crystal  symmetry  system  observed  functional  remark  result
MgPd2Ag  I4/mmm, No. 139  -  -  PBEsol  -  bulk modulus 133 GPa
MnVTe3  P21/m, No. 11  -  -  r²SCAN+rVV10  -  largest atomic moment 4.01 μB; magnetisation 0.55 T; size of the spin polarisation at Fermi level 93 %; lead of parallel spins over the best other order 34 meV per magnetic atom
Nb6InBi  Pm-3, No. 200  -  -  r²SCAN+rVV10  -  volume 18.8 Å³ per atom
Zr3Ge(210) slab  P42/n, No. 86  -  -  r²SCAN+rVV10  -  surface energy 2.08 J/m²
CdAlSbSe  R3m, No. 160  -  -  r2SCAN  -  net magnetic moment 0.00 μB per atom
CoOs  Pmma  -  -  r2SCAN  -  formation energy 0.19 eV per atom
β-TeO2  Pbca  -  optical gap 3.7 eV (optical absorption)  HSE06  -  computed band gap 3.32 eV
LiGeSbSe3  Pmn21  -  -  r²SCAN+rVV10  -  volume 22.9 Å³ per atom
Ta3Re  Fm-3m, No. 225  -  -  r2SCAN  -  formation energy -0.25 eV per atom
Ba2Ag2HfSe5  C2/m, No. 12  -  -  HSE06  -  formation energy -1.43 eV per atom
Ca2Mg2Zn15  R-3m, No. 166  -  -  r2SCAN  -  formation energy -0.20 eV per atom
Sc3TaN4  Cmmm, No. 65  -  -  r²SCAN+rVV10  -  formation energy -2.08 eV per atom
Ga2ZrI6(02-21) slab  R-3, No. 148  -  -  r²SCAN+D4  -  surface energy 0.16 J/m²
rock-salt ScBi  Fm-3m  -  -  r²SCAN+rVV10  -  elongation of the equilibrium shape 1; flatness of the equilibrium shape 1; share of the equilibrium shape on its main form of face 100 %; mean surface energy of the equilibrium shape 0.684 J/m²; formation energy of a 5 nm particle -0.687 eV per atom; sphericity of the equilibrium shape 0.81
CsCo3O6  C2/m  -  -  r2SCAN  -  largest atomic moment 0.89 μB; magnetisation 0.00 T; lead of parallel spins over the best other order -30 meV per magnetic atom
K2TeO3  P-3, No. 147  -  -  HSE06  -  computed band gap 4.84 eV
Cd4ZnS5  R3m  Si on S's site  -  r²SCAN, against HSE06's band edges  -  defect's donor level, below the conduction-band bottom 1.05 eV; defect's acceptor level, above the valence-band top 1.53 eV; defect's deepest level, from the nearer band edge 1.05 eV; peak of the defect's emission 0.51 eV; defect's classical barrier to capture 0.10 eV
PtHg7As16  P-1  -  -  r²SCAN+rVV10  -  net magnetic moment 0.00 μB per atom
Tl3TaSe2S2(110) slab  P-421m, No. 113  against: GaAs  -  r²SCAN+rVV10  the crystal distorts in a learned potential  semilocal ionisation energy 5.55 eV; semilocal electron affinity 2.96 eV
BaSnF6  R-3, No. 148  -  -  r2SCAN  -  computed band gap 6.38 eV
Tl2HgSnTe4  I-42m, No. 121  -  -  r²SCAN+rVV10  -  density 7.90 g/cm³; energy above competing phases -17 meV/atom; cohesive energy 2.66 eV/atom
CaZn2AlSi  I4mm, No. 107  -  -  r2SCAN  -  density 4.05 g/cm³; energy above competing phases 41 meV/atom; cohesive energy 2.99 eV/atom; states at Fermi level 0.19 per eV per atom
Ca7FeTa32O88  C2, No. 5  -  -  r2SCAN  -  volume 12.9 Å³ per atom
Mg2Co3Si  R-3m  (10-17) surface  -  r2SCAN  -  work function 3.97 eV
K3BiSe3  P213, No. 198  -  -  r²SCAN+rVV10  -  net magnetic moment 0.00 μB per atom
Mg2Te3O8  C2/c, No. 15  -  -  a fit to the RPA's screening (on r²SCAN's bands)  -  inverse range of the screening 1.32 Å⁻¹
TiNbB2(001) slab  Amm2, No. 38  -  -  r2SCAN  -  adsorption energy of H by r2SCAN -0.97 eV; adsorption energy of OH by r2SCAN -2.08 eV; adsorption energy of H less that of OH by r2SCAN 1.11 eV
α-As2Se3  -  cadmium atom occupying an arsenic lattice site  -  r²SCAN+rVV10, against HSE06's band edges  -  defect's donor level, below the conduction-band bottom 1.45 eV; defect's acceptor level, above the valence-band top 0.55 eV; defect's deepest level, from the nearer band edge 0.55 eV
SrHgPb  P63mc, No. 186  -  -  r²SCAN+rVV10  -  volume 29.7 Å³ per atom
KNO2  P21/c, No. 14  -  -  HSE06  -  computed band gap 4.49 eV
AlSbO4  I41md, No. 109  -  -  TASK  -  computed excess of the least direct gap over the band gap in TASK 0.00 eV
double perovskite La2ZnIrO6  -  -  -  r2SCAN  -  shear modulus 50 GPa; Young's modulus 136 GPa